Calculated properties

In the lab, unstrained LiGaS2 (orthorhombic Pna21) shows a band gap of 4.15 eV (single crystal, optical absorption). According to HSE06@PBE, LiGaS$_{2}$ (lithium gallium sulfide) (#4) (+1.2% axial strain in the [100] direction) has a calculated band gap of 3.47 eV.

According to DFT (r2SCAN), YbC6 (P63/mmc) (-2.25% biaxial strain in the (0001) plane, other dimensions held) has a N(E) within ~0.4 eV of E$_{F}$ of 0.293 states/eV per atom, an elastic strain energy of 29.01 meV atom⁻¹ and an average in-plane stress (tensile positive) of -21.26 GPa.